Simulation summary

1. α-quartz SiO2 (space group P3221, #154): hybrid DFT (HSE06) calculated electronic band gap 7.61 eV; vs experiment: band gap = 9.0 eV (quartz, approximate)
2. ordered W0.5Mo0.5S2 (space group P-6m2, #187), (0001) in-plane biaxial strain of +2.4%: HSE06@PBE calculated electronic band gap 1.08 eV; vs experiment: unstrained W0.5Mo0.5S2 (alloy, P63/mmc): band gap = 1.4 eV (photoluminescence at ambient conditions)
3. alpha-GeTe (space group R3m, #160): PBEsol0 calculated electronic band gap 1.39 eV; vs experiment: optical gap = 0.5 eV
4. MgO, sheet: hybrid DFT (HSE06) calculated electronic band gap 4.25 eV